[SevenNet-l3i5 (machine-learned potential)] Ta6SeS [Pm-3]: V/N = 17.0 Å^3/atom
[DFT-r2SCAN] Al2Ga4N4SbP [Cm]: V/N = 14.6 Å^3/atom
[DFT-PBEsol] Al3CuTi2 [R-3m], (11-20) in-plane biaxial strain of +0.75% (remark: without LO-TO splitting): highest-frequency Γ mode without LO–TO splitting = 536 1/cm
[mBEEF] CuMo7 [P4/mmm] (remark: doubtful: it includes the strain energy of another functional's geometry): formation energy per atom = 0.17 eV atom⁻¹
[TPSSh] BiLuLi2Te4 [P2/m]: calculated band gap = 1.79 eV
[DFT-HSE06] YZnIn5 [P4/mmm]: calculated band gap = 0.00 eV
[rev-vdW-DF2] hexagonal molybdenum ditelluride, external pressure of 1 GPa: calculated smallest direct gap = 1.019 eV [measured: MoTe2 (P63/mmc): smallest direct gap = 1.06 eV (roughly, as the A exciton's energy, at an unstated temperature, by spectroscopic ellipsometry, on exfoliated multilayer flakes)]
[optPBE-vdW] PbCuPtMg [F-43m] (remark: without LO-TO splitting): highest-frequency Γ mode without LO–TO splitting = 196 1/cm
[r2SCAN+rVV10] NiZnGe [P4/nmm]: calculated band gap = 0.00 eV
[DFT-HSE06] PdLa2Si3 [Pmm2], (001) in-plane biaxial strain of +2%: V/N = 22.4 Å^3/atom
[DFT-r2SCAN] Sn2PtFeNb2 [I-42d], (100) in-plane biaxial strain of +3%: strain energy per atom = 29.40 meV per atom, mean in-plane stress σ∥ (positive = tensile) = 8.039 GPa
[WC] BiAuS2 [R-3m], (0001) in-plane biaxial strain of +1.5%: V/N = 29.2 Å^3/atom
[DFT-PBEsol] CuZrSi [P-6m2]: formation energy per atom = -0.69 eV atom⁻¹
[DFT-HSE06] Ir5TiP [P4/mmm]: density of states N(E) averaged over approximately EF ± 0.2 eV = 0.338 states/eV per atom, GH = 174.0 GPa, VRH Young's modulus = 442.4 GPa, stiffness matrix element C11 = 519.6 GPa, stiffness matrix element C12 = 248.6 GPa, stiffness matrix element C13 = 199.2 GPa
[PET-OMat-S (machine-learned potential)] SnSi8C [R3m] (remark: without LO-TO splitting): highest-frequency Γ mode without LO–TO splitting = 724 1/cm
[r2SCAN-L] NiZrSi2 [P4/nmm], at the lattice parameters of TiNiSi2: density of states N(E) averaged over approximately EF ± 0.2 eV = 0.579 states/eV per atom
[r2SCAN+D3(BJ)-ATM+SOC] AgCuIn2Se4 [I-4], +4.5% shear strain between [001] and [100] (remark: doubtful: the gap is so narrow that the bands may be crossed or inverted): calculated band gap = 0.07 eV [measured: AgCuIn2Se4 (alloy, I-42d): band gap = 1.09 eV (film, 300 K, optical transmission)]
[DFT-PBEsol] PdSi2 [I4/mcm], at the lattice parameters of CoSi2: density of states N(E) averaged over approximately EF ± 0.2 eV = 0.233 states/eV per atom
[HSEsol] HfZnN2 [I-42d], (001) in-plane biaxial strain of +1.6%: calculated smallest direct gap = 3.842 eV
[vdW-DF2] wurtzite aluminum nitride [P63mc]: V/N = 11.1 Å^3/atom [measured: volume = 10.43 Å³/atom (diffraction)]
[N12] BiCu2Tl [Pmmn]: formation energy per atom = 0.16 eV atom⁻¹
[DFT-PBEsol] GaIr2Sr2Si [P4mm] (remark: without LO-TO splitting): highest-frequency Γ mode without LO–TO splitting = 358 1/cm
[MACE-MPA-0 (machine-learned potential)] La4Se3O4 [Amm2]: formation energy per atom = -2.98 eV atom⁻¹
[optB86b-vdW] Al3BP3As [Pmm2] (remark: doubtful): average electron effective mass = 0.32 m_e